DFT results

CdZnSSe [P3m1] / MACE-MPA-0 (machine-learned potential) / atomic volume 24.9 Å³ per atom
Mo2CrN3 [R32] / DFT-PBEsol / mass density 8.587 g/cm3 / ⟨d_NN⟩ 2.069 Å / a 4.829 Å / cell parameter along the c axis 16.42 Å
A15 Nb3Pt / PET-OMat-S (machine-learned potential) / atomic volume 17.6 Å³ per atom [expt.: volume = 16.96 Å³/atom (diffraction)]
In7PAs3Sb3 [Imm2] / PET-OMAD-S (machine-learned potential) / lowest optical phonon frequency at Γ (imaginary shown as negative) 28.57 cm^-1